Calculated properties

* cubic Cs2TeSe3 (P213): r²SCAN+rVV10 rigidity modulus 7 GPa, modulus of elasticity in tension 18 GPa
* SrSn (Cmcm): r2SCAN atomic volume 34.9 Å3/atom; vs experiment: volume = 33.92 Å³/atom (diffraction)
* SrGa4Se7 (Pmn21): DD-RSH-CAM with spin-orbit coupling calculated E_gap 3.19 eV
* orthorhombic VAgRb2Se4 (Fddd), Vac_Ag^{0}: r²SCAN+rVV10 change in net magnetic moment per vacancy 0.00 μ_B